Cu₂SnTe₃ (Cc, no. 9) by r²SCAN+rVV10 => average partial charge on copper by Bader partitioning 0.20 e, average partial charge on tin by Bader partitioning 0.73 e, average partial charge on tellurium by Bader partitioning -0.38 e
Cu₅Mn₂O₁₈P₄ (C2, no. 5) by r²SCAN+U shifted to the HSE06 gap => refractive index n (λ → ∞) 1.93, electronic part of the relative permittivity (εel) 3.72, refractive index at 589 nm 2.04, long-wavelength birefringence 0.149, Δn at 589 nm 0.197, photon energy at which the direct absorption coefficient reaches 1 μm⁻¹ 2.48 eV
C₁₀H₇ClN₂O₂ (P2₁, no. 4) by r²SCAN+rVV10 shifted to the HSE06 gap => n (λ = 589 nm, E at 28° to c) 1.91, n (E ∥ b, λ = 589 nm) 2.54, refractive index n at 20° from [100] (λ = 589 nm) 2.62
BaMg(SeO4)2 (R-3) by r2SCAN => formation energy -1.70 eV per atom
Ag₃LaNi₂ (P6/mmm, no. 191) by r2SCAN => unscreened Drude plasma energy 3.74 eV, smallest eigenvalue of the unscreened plasma frequency tensor 3.33 eV, lowest plasmon energy 9.78 eV, plasmonic FOM (−Re ε/Im ε) at 633 nm 0.48, solar absorptance at zero transmittance 34 %, T_vis of a 10 nm film 29 %
SrCdP2O7 (P21/c) by r²SCAN shifted to the HSE06 gap => refractive index n (λ → ∞) 1.64, electronic part of the relative permittivity (εel) 2.68, refractive index at 589 nm 1.65, long-wavelength birefringence 0.012, Δn at 589 nm 0.012, reciprocal dispersive power 71
platinum (I4/mmm, no. 139) by r2SCAN => bulk modulus K 266 GPa; vs measured: Pt (Fm-3m): bulk modulus 278 GPa
As₂LaNi₂Zr (P-3m1, no. 164) by r2SCAN => electric field gradient Vzz at La -1.12 ×10²¹ V/m², La-site field-gradient asymmetry parameter 0.00, La quadrupolar coupling constant CQ (absolute value) 5.58 MHz, max. NQR freq. (La) 1.19 MHz, electric field gradient Vzz at Zr 0.03 ×10²¹ V/m², electric field gradient Vzz at Ni 2.59 ×10²¹ V/m²
CH5ClNO3PZn (P21/c) by r²SCAN+rVV10 => electric field gradient Vzz at Cl 9.76 ×10²¹ V/m², Cl-site field-gradient asymmetry parameter 0.14, Cl quadrupolar coupling constant CQ (absolute value) 19.3 MHz, max. NQR freq. (Cl) 9.67 MHz
C₂₀H₁₂ClO₂PS (P-1, no. 2) by r²SCAN+rVV10 => electron effective mass along a direction 19° from [100] 4.2 m_e, effective electron mass at 18° to the [10−1] direction 8.3 m_e
TlTaH2Cl8 (P-1) by r²SCAN+rVV10 shifted to the HSE06 gap => photon energy at which the direct absorption coefficient reaches 1 μm⁻¹ 3.56 eV, calculated optical absorption onset relative to Eg 0.00 eV, photon energy at which the direct absorption coefficient reaches 10 μm⁻¹ 3.64 eV, α at 589 nm (direct transitions only) 0.00 per μm, ideal solar cell efficiency for a 0.5 μm thick absorber with direct absorption only 1.0 %
C₁₄H₁₈Ag₂I₄N₂ (P-1, no. 2) by r²SCAN+rVV10 => cell volume per atom 13.1 Å³ per atom; vs measured: volume 13.71 Å³/atom (298 K, diffraction)